First-principles data

TiPt4Al (Cmmm), (001) biaxial strain, ε_∥ = +3%, ε_⊥ = 0
functional: r2SCAN
frequency of the lowest Γ-point optical mode (negative values denote imaginary frequencies): 40.96 1/cm

CsHO (Cmc2_1), -3% (001) biaxial strain
functional: r2SCAN
calculated electronic band gap: 4.6 eV

VW2N3 (R32)
functional: PBEsol
bulk modulus K: 395 GPa

LaPt2Au (C2/m)
functional: PET-OMat-S (machine-learned potential)
remark: doubtful
average volume per atom: 20 Å³/atom

CaZn2Al2 (P4/nmm)
functional: r2SCAN+SOC
calculated electronic band gap: 0.0 eV

CdIn2SiO6 (R3)
functional: MACE-MPA-0 (machine-learned potential)
average volume per atom: 12 Å³/atom

Sn3S4Te2 (P3m1)
functional: rVV10
remark: without LO-TO splitting
maximum zone-center phonon frequency (no LO-TO splitting): 295 1/cm

GeTe (P3m1)
functional: optB86b-vdW
remark: without LO-TO splitting
maximum zone-center phonon frequency (no LO-TO splitting): 194 1/cm
expt.: GeTe (rhombohedral, R3m): highest zone-centre phonon 140 cm⁻¹ (A1 mode, Raman)

ZnSe, +2% (110) biaxial strain
functional: r2SCAN+D3(BJ)
calculated E_g^dir: 1.626 eV
expt.: unstrained ZnSe (F-43m): band gap 2.58 eV (298 K, direct)

ordered Rb0.5K0.5Se3 (C2/m)
functional: HSE06
ΔE_f: -0.3 eV atom⁻¹

Si2Al (P4/mmm), keeping the Ga2Al lattice
functional: r2SCAN
average nearest-neighbor distance ⟨d_NN⟩: 2.624 Å
⟨d⟩ from the Si site to its 9 NNs: 2.807 Å

Cd3S2Se (Immm)
functional: vdW-DF3-opt2
N(E) within ~0.2 eV of E_F: 0.200 states/eV per atom

TiVRuC (P-3m1)
functional: PBEsol
frequency of the lowest Γ-point optical mode (negative values denote imaginary frequencies): 39.10 1/cm
phonon contribution to the basal-plane electrical resistivity at 300 K: 32.49 micro-ohm cm
phonon-limited resistivity along the c axis at 300 K: 90.65 micro-ohm cm
electron-phonon coupling strength λ: 0.657
electron mean free path (EMFP) at 300 K: 2.645 nm

SrMg2Sb2 (I4/mmm), keeping the SrMg2Bi2 lattice
functional: r2SCAN
optical absorption threshold at 10 per micron: 2.027 eV
spectral reflectance at 589 nm: 42.42 %
refractive index n (λ = 589 nm): 4.627
imaginary refractive index (589 nm): 0.692
refractive index n (λ = 193 nm): 0.748
imaginary refractive index (193 nm): 2.038

Mo2BP (P6_3/mmc), keeping the Ta2BP lattice
functional: revTPSS
calculated electronic band gap: 0.0 eV

CsRbAu2Te2Se4 (C2), uniaxial ε_[100] = +1%, ε_⊥ = 0
functional: HSE06
calculated E_g^dir: 2.005 eV

Mo2CrMn3 (R-3m)
functional: PBEsol
N(E) within ~0.2 eV of E_F: 1.471 states/eV per atom
polycrystalline shear modulus in the Voigt-Reuss-Hill approximation: 106.2 GPa
polycrystalline Young's modulus (Hill): 284.8 GPa
stiffness matrix element C11: 444.9 GPa
stiffness matrix element C12: 233.8 GPa
stiffness matrix element C13: 216.6 GPa

MgTiRhTl (F-43m)
functional: LDA
remark: without LO-TO splitting
maximum zone-center phonon frequency (no LO-TO splitting): 302 1/cm

ordered Ga0.6Al0.4N (R3m)
functional: PBEsol
frequency of the lowest Γ-point optical mode (negative values denote imaginary frequencies): 90.57 1/cm
lattice thermal conductivity (κ_xx + κ_yy + κ_zz)/3 at 300 K: 119.7 W m⁻¹ K⁻¹
κ_ph(300 K) perpendicular to the c axis: 140.8 W m⁻¹ K⁻¹
direction-averaged lattice contribution to the thermal conductivity at 300 K with every element isotopically pure: 131.0 W m⁻¹ K⁻¹
expt.: Ga0.6Al0.4N (alloy, P63mc): thermal conductivity 25 W/(m K) (300 K, 0.7 um thick HVPE film on sapphire, 3-omega)

Lu2S3 (R-3)
functional: HSE12+SOC
calculated electronic band gap: 3.5 eV
expt.: Lu2S3 (R-3c): band gap 3.2 eV

Sn2GeSi (Pmm2)
functional: HSE06
remark: without LO-TO splitting
maximum zone-center phonon frequency (no LO-TO splitting): 356 1/cm

Hf2Ti2O (P4/mmm), +2% uniaxial strain parallel to [110]
functional: MGGAC
N(E) within ~0.2 eV of E_F: 0.623 states/eV per atom

InGa2AlSb4 (P-42m)
functional: r2SCAN
average electron effective mass: 0.04 m₀

MgCd4S2Se3 (R3m)
functional: PET-MAD-S 1.6+D3(BJ) (machine-learned potential)
stiffness matrix element C44: 13.62 GPa
ν (Hill average): 0.370
longitudinal wave velocity of the polycrystalline aggregate: 3.926 km s⁻¹
speed of sound (shear waves, polycrystal): 1.784 km s⁻¹
elastic-constant Debye temperature T_D: 201.1 K

Sn7C (Pm), +1.8% shear strain between [001] and [010]
functional: OFR2
N(E) within ~0.2 eV of E_F: 0.216 states/eV per atom

TeSbBr (P3m1), keeping the TeAsBr lattice
functional: HSE06+D3(BJ)
calculated E_g^dir: 1.079 eV

In4NPAs2 (R3m), +2% uniaxial strain along [1-100], other dimensions held
functional: HSE06
N(E) within ~0.2 eV of E_F: 0.051 states/eV per atom
strain-induced change in total energy: 2.987 meV atom⁻¹
uniaxial normal stress (compression negative): 1.926 GPa

MgCd2BeSe4 (Pm)
functional: PBEsol
remark: doubtful
ε_s: 9

HgZnSeS (Cc), +1.2% uniaxial strain parallel to [010]
functional: DSH
calculated electronic band gap: 1.5 eV

MoBr6 (R-3), at 2 GPa
functional: sX-LDA
calculated E_g^dir: 0.288 eV

Ni2CuIn3 (Cmmm)
functional: r2SCAN
electron-phonon coupling strength λ: 0.194
electron mean free path (EMFP) at 300 K: 17.40 nm

PdAuZn (Cm)
functional: r2SCAN+SOC
N(E) within ~0.2 eV of E_F: 0.218 states/eV per atom